Calculated properties

BaSrSi in Pnma | HSE06 | theoretical largest eigenvalue gap in the neighborhood of the Fermi level: 0.355 eV | theoretical occupied-unoccupied gap: 0.355 eV
Li$_8$TeSe$_3$O$_{16}$ in P2, no. 3, neutral $\mathrm{V_{Li}}$ (site 3 of 5), 28-atom supercell | PBEsol+SOC (remark: doubtful: the cell, or its vacuum, may be too small for this result) | theoretical largest eigenvalue gap in the neighborhood of the Fermi level: 1.596 eV | theoretical occupied-unoccupied gap: 0.697 eV
CaMg$_2$Al$_2$N$_4$ in Cm, no. 8, $\mathrm{O_{N}}$ (site 3 of 4), doped with 8.33% oxygen | HSE06 | theoretical largest eigenvalue gap in the neighborhood of the Fermi level: 2.761 eV | theoretical occupied-unoccupied gap: 0.000 eV
Ba$_2$LaAg$_5$S$_6$ in C2/m, no. 12, $\mathrm{O_{S}}$ (next to 5 Ag), substitution level 1/12 | PBEsol (remark: doubtful: it relaxed to a cell whose proportions differ from the given one's by over 8%) | theoretical largest eigenvalue gap in the neighborhood of the Fermi level: 1.319 eV | theoretical occupied-unoccupied gap: 1.319 eV
GaAl3N4 in P-1 | PBEsol (remark: doubtful: it relaxed to a cell whose proportions differ from the given one's by over 8%) | theoretical largest eigenvalue gap in the neighborhood of the Fermi level: 3.041 eV | theoretical occupied-unoccupied gap: 3.041 eV [observed: GaAl3N4 (alloy, P63mc): band gap 5.2 eV (film, doped, 295 K, photoluminescence)]
FrAgS in Cmcm, no. 63, neutral $\mathrm{Fr_{i}}$, 24-atom supercell | HSE06 | theoretical largest eigenvalue gap in the neighborhood of the Fermi level: 2.455 eV | theoretical occupied-unoccupied gap: 0.000 eV
Y$_3$Sc$_2$In$_3$N$_8$ in Cm, no. 8 | HISS | theoretical largest eigenvalue gap in the neighborhood of the Fermi level: 2.636 eV | theoretical occupied-unoccupied gap: 2.636 eV
TiVO$_3$ in R32, no. 155 | LDA+U | theoretical largest eigenvalue gap in the neighborhood of the Fermi level: 0.676 eV | theoretical occupied-unoccupied gap: 0.676 eV
LaY4LuO9 in Cm, N substituting for O (next to 2 La and 3 Y), 1 in 27 | HSE06 | theoretical largest eigenvalue gap in the neighborhood of the Fermi level: 2.457 eV | theoretical occupied-unoccupied gap: 2.216 eV | total spin moment m$_s$ of the cell: 1 Bohr magnetons | highest spin magnetic moment among all atomic sites: 0.799 Bohr magnetons
IrN2 in P21/c | MS1 | theoretical largest eigenvalue gap in the neighborhood of the Fermi level: 0.520 eV | theoretical occupied-unoccupied gap: 0.520 eV
PbCd3Se2Te2 in Pm, neutral Se interstitial, 32-atom cell | B3PW91 | theoretical largest eigenvalue gap in the neighborhood of the Fermi level: 2.099 eV | theoretical occupied-unoccupied gap: 2.099 eV
Cu$_2$CdGeTe$_4$ in I-42m, no. 121, $\mathrm{Mg_{Cu}}$, substitution level 1/8 | SOGGA | theoretical largest eigenvalue gap in the neighborhood of the Fermi level: 0.262 eV | theoretical occupied-unoccupied gap: 0.000 eV
BaCaSn2O6 in Pmn21, neutral Ca-on-Ba antisite, 40-atom cell | PBEsol | theoretical largest eigenvalue gap in the neighborhood of the Fermi level: 1.808 eV | theoretical occupied-unoccupied gap: 1.808 eV
stannite Cu$_2$HgGeS$_4$, $\mathrm{Te_{S}}$, substitution level 1/16 | HSE12s | theoretical largest eigenvalue gap in the neighborhood of the Fermi level: 1.160 eV | theoretical occupied-unoccupied gap: 1.160 eV [observed: undoped Cu2HgGeS4 (high-temperature orthorhombic, Pmn21): band gap 1.6 eV]
MgAgP in F-43m, no. 216, neutral $\mathrm{P_{Mg}}$, 24-atom supercell | r2SCAN0 | theoretical largest eigenvalue gap in the neighborhood of the Fermi level: 0.532 eV | theoretical occupied-unoccupied gap: 0.000 eV
Ge$_2$N$_2$O in Cmc2$_1$, no. 36, $\mathrm{Re_{Ge}}$, doped with 12.5% rhenium | PBEsol | theoretical largest eigenvalue gap in the neighborhood of the Fermi level: 1.997 eV | theoretical occupied-unoccupied gap: 0.243 eV
delafossite ScAgO$_2$, $\mathrm{H_{O}}$, substitution level 1/26 | HSE06 | theoretical largest eigenvalue gap in the neighborhood of the Fermi level: 3.446 eV | theoretical occupied-unoccupied gap: 0.000 eV [observed: undoped ScAgO2 (R-3m): optical gap 3.8 eV (powder, diffuse reflectance)]
Mg$_2$Pb$_4$S$_3$Se$_3$ in P1, no. 1 | HSE06 | theoretical largest eigenvalue gap in the neighborhood of the Fermi level: 1.014 eV | theoretical occupied-unoccupied gap: 1.014 eV
Ca2SnO4 in Pbam, Pt substituting for Sn, 1 in 4 | r2SCAN+SOC | theoretical largest eigenvalue gap in the neighborhood of the Fermi level: 2.133 eV | theoretical occupied-unoccupied gap: 2.133 eV [observed: undoped Ca2SnO4 (Pbam): band gap 5.05 eV]
BaCu$_2$SnSe$_4$ in Ama2, no. 40 | HSE06 | theoretical largest eigenvalue gap in the neighborhood of the Fermi level: 1.688 eV | theoretical occupied-unoccupied gap: 1.688 eV [observed: band gap 1.72 eV (powder)]
hexagonal Mg$_3$BN$_3$ | r²SCAN | theoretical largest eigenvalue gap in the neighborhood of the Fermi level: 1.827 eV | theoretical occupied-unoccupied gap: 1.827 eV
Zn3WN4 in Pmn21, P substituting for N (site 3 of 3), 6.25% P | HSE06 | theoretical largest eigenvalue gap in the neighborhood of the Fermi level: 3.217 eV | theoretical occupied-unoccupied gap: 3.217 eV [observed: undoped Zn3WN4 (Pmn21): band gap 4.0 eV (powder, diffuse reflectance)]
Ga8PAs7 in Pmm2 | r2SCAN+D4 | theoretical largest eigenvalue gap in the neighborhood of the Fermi level: 1.075 eV | theoretical occupied-unoccupied gap: 1.075 eV
HgZnTe2 in P2, Ga substituting for Zn (site 2 of 2), 1 in 6 | r2SCAN+D3(BJ)-ATM | theoretical largest eigenvalue gap in the neighborhood of the Fermi level: 0.348 eV | theoretical occupied-unoccupied gap: 0.000 eV